{"compound": "TiTaCN", "space_group": "R3m", "system": "neutral vacant Ta site, 28-atom cell, chemical potentials of the pure elements", "method": "RPBE", "remark": "doubtful: it includes the strain energy of another functional's geometry", "defect formation energy [eV]": 2.27}
{"compound": "Ge₄TeSe₃", "space_group": "R3m", "method": "SCAN", "electron effective mass m* [m_e]": 0.27}
{"compound": "α-lithium aluminate", "system": "(112̄0)-oriented surface, 4.2 Å thick", "method": "DFT-PBE", "E_vac − E_VBM [eV]": 5.31}
{"compound": "rock-salt hafnium nitride", "system": "(001)-oriented surface, 9.0 Å thick", "method": "RPBE", "density of states N(E) averaged over approximately E_F ± 0.2 eV [states/eV per atom]": 0.420}
{"compound": "WMo", "space_group": "Cmmm", "system": "(010)-oriented surface, 9.0 Å thick", "method": "DFT-PBE", "work function φ [eV]": 4.72}
{"compound": "GeSiO4", "space_group": "P-421m", "system": "Al substituting for Ge, 1 in 4", "method": "vdW-DF-cx", "remark": "doubtful: it includes the strain energy of another functional's geometry", "substitution energy [eV]": -2.34}
{"compound": "NiAu", "space_group": "C2/m", "method": "DFT-PBEsol", "shortest interatomic distance [Å]": 2.445}
{"compound": "Ta₃NbO₁₀", "space_group": "Pm", "method": "HSEsol", "calculated band-gap energy [eV]": 4.21}
{"compound": "lithium metasilicate", "space_group": "Cmc2₁", "system": "(110)-oriented surface, 9.2 Å thick", "method": "r2SCAN+D4", "electron affinity [eV]": 2.08}
{"compound": "GaAl2AsSb2", "space_group": "Imm2", "system": "(010) surface, 19.1 Å film", "method": "DFT-r2SCAN", "E_vac − E_VBM [eV]": 5.01}
{"compound": "Ga₂PAs", "space_group": "P3m1", "method": "DFT-PBE", "lattice parameter a [Å]": 3.964, "unit-cell edge length c [Å]": 6.535, "theoretical density [g cm⁻³]": 4.580, "average nearest-neighbor distance [Å]": 2.414, "shortest interatomic distance [Å]": 2.394}
{"compound": "antifluorite sodium sulfide", "space_group": "Fm3̄m", "method": "MACE-MPA-0+D3(BJ) (machine-learned potential)", "atomic volume [Å³ per atom]": 22.5, "lab value": "volume 23.39 Å³/atom (diffraction)"}
{"compound": "Pb₃S₂Se", "space_group": "C2/m", "system": "(100)-oriented surface, 6.4 Å thick", "method": "DFT-PBE", "surface energy γ [J/m^2]": 0.46}
{"compound": "Ga₂PSb", "space_group": "P3m1", "system": "Si substituting for Ga (next to 3 P and 1 Sb), 1/18 substitution", "method": "DFT-PBEsol", "density of states N(E) averaged over approximately E_F ± 0.4 eV [states/eV per atom]": 0.171}
{"compound": "Fe₃Ni₂Au₃", "space_group": "P2/m", "method": "DFT (LDA)", "heat of formation [eV per atom]": 0.16}
{"compound": "Sn₃GeO₈", "space_group": "Immm", "system": "neutral interstitial O, 24-atom cell, chemical potentials of the pure elements", "method": "DFT-r2SCAN", "remark": "doubtful: it includes the strain energy of another functional's geometry", "defect formation energy [eV]": 2.41}
{"compound": "PbGeSSe", "space_group": "Pmn2₁", "system": "(100)-oriented surface, 8.1 Å thick", "method": "DFT-HSE06", "electron affinity [eV]": 3.62}
{"compound": "Ga₅AlN₆", "space_group": "P31m", "system": "neutral vacant N site (site 1 of 3), 36-atom cell, chemical potentials of the pure elements", "method": "MACE-MPA-0 (machine-learned potential)", "defect formation energy [eV]": 3.97}
{"compound": "anti-CdI2-type dititanium oxide", "system": "(101̄0)-oriented surface, 12.9 Å thick", "method": "DFT-PBE", "surface energy γ [J/m^2]": 2.60}
{"compound": "RuCuAl₂", "space_group": "Cmme", "system": "Pd substituting for Cu, 1/8 substitution", "method": "DFT-PBEsol", "density of states N(E) averaged over approximately E_F ± 0.4 eV [states/eV per atom]": 0.482}
{"compound": "fct iron platinum", "system": "(110)-oriented surface, 5.7 Å thick", "method": "DFT-PBE", "work function φ [eV]": 5.00}
{"compound": "HfFeSi", "space_group": "Pnma", "system": "(010)-oriented surface, 5.9 Å thick", "method": "DFT-PBEsol", "remark": "doubtful", "calculated band-gap energy [eV]": 0.00}
{"compound": "PtFeCoNi5", "space_group": "Immm", "method": "PET-OMat-S (machine-learned potential)", "bulk modulus B_0 [GPa]": 196}
{"compound": "GaAlN₂", "space_group": "Pmc2₁", "system": "(010)-oriented surface, 11.0 Å thick", "method": "HSE06@PBE", "calculated E_g^dir [eV]": 3.456}